{"compound": "PbTi₂Zn", "space_group": "P4/mmm, #123", "system": "at the lattice parameters of Ti₂ZnGa", "method": "PET-MAD-S 1.6 (machine-learned potential)", "frequency of the lowest Γ-point optical mode (negative values denote imaginary frequencies) [cm-1]": 161.5}
{"compound": "Ca3Zn3BiAs2H3", "space_group": "R3", "method": "PET-OMat-S (machine-learned potential)", "C44 [GPa]": 29.15, "ν_VRH": 0.259, "polycrystalline longitudinal sound velocity [km s⁻¹]": 4.036, "speed of sound (shear waves, polycrystal) [km s⁻¹]": 2.301, "Debye temperature (elastic) [K]": 287.0}
{"compound": "AgCs₃Rb₂Sb₂", "space_group": "R3̄m, #166", "method": "N12", "conduction-band effective mass [m_0]": 0.15}
{"compound": "Ag₄STe₃Ti", "space_group": "Cm, #8", "method": "r²SCAN+rVV10+SOC", "V/N [A^3/atom]": 26.8}
{"compound": "AlAs₃In₃Sb", "space_group": "Pm, #6", "method": "GGA-PBEsol", "arithmetic mean of the Voigt and Reuss shear moduli [GPa]": 26.28, "modulus of elasticity (Hill average) [GPa]": 67.92, "ν_VRH": 0.292, "empirical-model Hv [GPa]": 3.968, "polycrystalline longitudinal sound velocity [km s⁻¹]": 4.125, "speed of sound (shear waves, polycrystal) [km s⁻¹]": 2.234}
{"compound": "Br₆MgNa₂Sn", "space_group": "R3, #146", "method": "GGA-PBEsol", "formation energy [eV/atom]": -1.41}
{"compound": "FrK2TaO4", "space_group": "I-42m", "method": "r²SCAN", "V/N [A^3/atom]": 22.0}
{"compound": "AuAsTe4", "space_group": "C2/m", "system": "-0.75% uniaxial strain along [100]", "method": "GGA-PBEsol", "V/N [A^3/atom]": 26.0}
{"compound": "AgScSn", "space_group": "P6̄m2, #187", "method": "HSE", "electronic DOS in a window of about ±0.2 eV centered on the Fermi energy [states/eV per atom]": 0.404, "Fermi velocity averaged over the Fermi surface [10⁵ m/s]": 6.045}
{"compound": "Hg₄MgSe₂Te₃", "space_group": "I4̄m2, #119", "method": "GGA-PBEsol", "frequency of the lowest Γ-point optical mode (negative values denote imaginary frequencies) [cm-1]": 17.59}
{"compound": "BeCd2Hg3Te6", "space_group": "P3m1", "method": "GGA-PBEsol", "K_0 [GPa]": 43}
{"compound": "CTaV", "space_group": "P31m, #157", "method": "HSE", "calculated band gap [eV]": 0.00}
{"compound": "HgGeF6", "space_group": "R-3", "method": "r²SCAN+rVV10", "hole effective mass (harmonic mean over directions) [m_0]": 3.186}
{"compound": "Pb2MgSSe2", "space_group": "Imm2", "method": "r²SCAN", "lattice parameter a [angstrom]": 4.091, "unit cell dimension b [angstrom]": 5.957, "c [angstrom]": 12.61, "theoretical density [g/cm³]": 6.794, "mean NN distance [angstrom]": 2.834, "shortest S nearest-neighbour distance [angstrom]": 2.651}
{"compound": "CdSb2", "space_group": "Pna21", "method": "DFT-LDA", "hole effective mass (harmonic mean over directions) [m_0]": 0.295, "arithmetic mean of the Voigt and Reuss shear moduli [GPa]": 17.65, "modulus of elasticity (Hill average) [GPa]": 46.44, "highest Gamma-point phonon wavenumber of the calculated cell [cm-1]": 190.8, "ν_VRH": 0.316, "polycrystalline longitudinal sound velocity [km s⁻¹]": 3.375}
{"compound": "lanthanum aluminum germanide (LaAlGe)", "space_group": "P6/mmm, #191", "system": "at the lattice parameters of LaGaGe", "method": "GGA-PBEsol", "intrinsic resistivity at 300 K [micro-ohm cm]": 48.3, "measured": "unstrained LaAlGe (body-centred tetragonal, LaPtSi type, I41md): resistivity 68 μΩ cm (single crystal, 300 K)"}